[DFT (PBEsol)] LiMoS2 [R-3m]: cell volume per atom = 14.9 Å^3/atom; vs expt.: LiMoS2 (P-1): volume = 15.02 Å³/atom (diffraction)
[LAK] ZrSi2O6 [C222], at a pressure of 3 GPa: electron effective mass = 0.56 mₑ
[DFT (PBE)] AlGa5Se6, two-dimensional crystal (remark: doubtful): EA = 3.83 eV
[PBE+U] CoZnO2 [P3m1], 17% unlike-species pairs, P3m1 ordering (remark: doubtful: it includes the strain energy of another functional's geometry): energy difference ΔE with respect to the P3m1 arrangement having 33% dissimilar-atom pairs = 4.821 meV/atom
[PET-OMat-S (machine-learned potential)] GaAlSbBi [P3m1]: E_form = -0.01 eV atom⁻¹
[PBE+D3(BJ)] ZrTi2SnS8 [C2/m]: cell volume per atom = 20.2 Å^3/atom
[DFT (PBE)] LuTiSeO6 [P312], in the LuTiSO6 lattice: near-Fermi-level density of states (DOS, window half-width ≈ 0.2 eV) = 0.482 states/eV per atom
[r2SCAN meta-GGA] B2 AgMg: near-Fermi-level density of states (DOS, window half-width ≈ 0.2 eV) = 0.268 states/eV per atom, avg. Fermi velocity vF = 13.27 10⁵ m/s, Hill shear modulus = 32.66 GPa, Young's modulus (Voigt–Reuss–Hill average) = 85.04 GPa, single-crystal elastic constant C11 = 91.31 GPa, single-crystal elastic constant C12 = 61.67 GPa; vs expt.: C11 = 83.8 GPa (beta', single crystal, 300 K), C12 = 56.4 GPa (at 300 K, by ultrasonic pulse-echo, on a single crystal)